{"compound": "WNi3Zn2", "space_group": "P4/mmm", "method": "DFT-r2SCAN", "bulk modulus B [GPa]": 199}
{"compound": "Al2CrZn", "space_group": "I-4m2, tetragonal", "method": "DFT-r2SCAN", "bulk modulus B [GPa]": 95}
{"compound": "C16H12N2O6Zn", "space_group": "P-1, triclinic", "method": "r2SCAN+rVV10", "bulk modulus B [GPa]": 21}
{"compound": "Fe2MgO4", "space_group": "Imma, orthorhombic", "experiment": "Fe2MgO4 (alloy, Fd-3m): bulk modulus 176.3 GPa (ultrasonics at 300 MPa)", "method": "r2SCAN+U", "bulk modulus B [GPa]": 184}